Calculated properties

When Y₇Sc₄AsN₁₂ [P3m1, No. 156] is calculated with r2SCANh, the mean atomic volume is 13 Å3/atom.
We ran DFT-r2SCAN on SrAg₄PbBi₂Cr₁₆O₅₆ [I4, No. 79] and found that its mean atomic volume is 14 Å3/atom.
We ran DFT-r2SCAN on KHfTi₂N₄ [P2₁/m, No. 11] and found that its mean atomic volume is 12 Å3/atom.
When Cs₃IrSn₁₂ [Fm3̄, No. 202] is calculated with r2SCAN+rVV10, the mean atomic volume is 39 Å3/atom.
We ran DFT-r2SCAN on MnFe₃Al₄ [I4/mmm, No. 139] and found that its mean atomic volume is 13 Å3/atom.
When LiMgPO₄ [R3, No. 146] is calculated with DFT-HSE06, the mean atomic volume is 12 Å3/atom. Experimentally, LiMgPO4 (Pnma) has a volume of 10.05 Å³/atom (diffraction).
When Hf2Sb [P63/mmc] is calculated with DFT-r2SCAN, the mean atomic volume is 21 Å3/atom.
We ran r2SCAN+rVV10 on AgTaF₈ [Pbcn, No. 60] and found that its mean atomic volume is 13 Å3/atom.